Within MACE-MPA-0 (machine-learned potential), Fe₂PtPd₃Ir₂ (Pmmm) is found to have a volume of 14.5 Å³/atom.
Within DFT-PBEsol, Pu4As3P (Pm-3m) (+1.5% biaxial strain in the (001) plane) is found to have a volume of 24.0 Å³/atom.
Measurements on ZrPtSi (Pnma) find a volume of 16.17 Å³/atom (295 K, diffraction). Within LAK, ZrPtSi (P-62m) is found to have a volume of 16.8 Å³/atom.
Ba₄IrO₆ (R-3c) was studied in MACE-MPA-0 (machine-learned potential), where its volume equals 18.1 Å³/atom.
Nb₂TiGeC₄ (P3m1) was studied in DFT-r2SCAN, where its volume equals 13.4 Å³/atom.
Experiment gives unstrained LiH3O2 (C2/m) a volume of 7.59 Å³/atom (diffraction). LiH3O2 (C2/m) (+0.75% biaxial strain in the (001) plane) was studied in HSE06+D3, where its volume equals 7.3 Å³/atom.
Within EAM (force field), Cu₂Pd₅ (C2/m) is found to have a volume of 14.0 Å³/atom.
Within SevenNet-l3i5 (machine-learned potential), CoAuCu₄Sn₆ (P-3m1) (at 20 gigapascals) is found to have a volume of 16.7 Å³/atom.
Within MACE-MPA-0 (machine-learned potential), SrPd2GaAl (I-4m2) is found to have a volume of 20.7 Å³/atom.
When Cl (Cmce) is measured, the volume is 28.86 Å³/atom (113 K, diffraction). chlorine (Pbca) was studied in DFT (LDA) (remark: doubtful: it relaxed to a cell whose proportions differ from the given one's by over 8%), where its volume equals 21.2 Å³/atom.
As measured, YPt3 (Pm-3m) has a volume of 16.84 Å³/atom (diffraction). L12 YPt₃ was studied in rev-vdW-DF2, where its volume equals 17.3 Å³/atom.
Within DFT-PBEsol, PbSi₅ (Fmm2) (uniaxial strain ε = -2% along [100]) is found to have a volume of 23.9 Å³/atom.
Hf₃Mo₂C₂N₃ (R3m) (at 5 gigapascals) was studied in DFT-HSE06, where its volume equals 11.2 Å³/atom.
Within rVV10, C2H10BN (P21/c) is found to have a volume of 8.0 Å³/atom.
As measured, YNbO4 (C2/c) at ambient pressure has a volume of 12.22 Å³/atom (diffraction). tetragonal YNbO4 (I41/a) (at 3 GPa) was studied in DFT-r2SCAN, where its volume equals 12.1 Å³/atom.
Within DFT-PBEsol, Ru₂Co₂Cu (I4mm) is found to have a volume of 11.7 Å³/atom.
Sr₂HgGe (Fm-3m) was studied in DFT-r2SCAN, where its volume equals 29.8 Å³/atom.
Cs₂SeCl₂Br₄ (I4/mmm) was studied in DFT-PBEsol, where its volume equals 32.6 Å³/atom.
Within MACE-MPA-0 (machine-learned potential), Sr₂CuSO₆ (I4/m) (remark: doubtful: it relaxed to a cell whose proportions differ from the given one's by over 8%) is found to have a volume of 11.2 Å³/atom.
Within DFT-PBEsol, SrCo₂Al₉ (P6/mmm) is found to have a volume of 17.2 Å³/atom.
Within DFT-r2SCAN, TiMo₃W₂PtAl (Pm) is found to have a volume of 15.5 Å³/atom.
Within DFT-r2SCAN, NaAg₃HfTe₄ (P-43m) is found to have a volume of 32.5 Å³/atom.
Within DFT-PBEsol, BaLa₂Pt (R-3m) is found to have a volume of 38.7 Å³/atom.
hafnium monoxide (P-62m) was studied in DFT-PBEsol, where its volume equals 12.2 Å³/atom.
BaSrZn₆In (P-3m1) (P-3m1 ordered phase, 0% dissimilar pairs) was studied in DFT-r2SCAN, where its volume equals 22.0 Å³/atom.
Within DFT-PBEsol, MgLu₃Rh₃Cu₂ (Amm2) (under biaxial strain of -1.6% in the (001) plane) is found to have a volume of 17.3 Å³/atom.
Within DFT-PBEsol, Zn2OCl2 (Fddd) (+1% uniaxial strain along [001]) is found to have a volume of 16.6 Å³/atom.
Within DFT-HSE06, Rh4Au2Ni5 (P-1) (remark: doubtful: the cell isn't fully relaxed) is found to have a volume of 13.7 Å³/atom.
Within DFT-r2SCAN, ZrFeOs2B2 (Cmmm) (spins parallel) (remark: doubtful) is found to have a volume of 12.3 Å³/atom.
When PtSn2 (Fm-3m) is measured, the volume is 22.25 Å³/atom (diffraction). PtSn₂ (I4/mcm) was studied in DFT-r2SCAN, where its volume equals 21.2 Å³/atom.
Within DFT-PBEsol, MoRh₃Al₂ (P4/mmm) (uniaxial strain ε = -0.75% along [001]) is found to have a volume of 13.5 Å³/atom.
Experimentally, BaTiO3 (R3m) has a volume of 12.84 Å³/atom (diffraction). Within LDA+SOC, BTO (P6₃/mmc) is found to have a volume of 13.7 Å³/atom.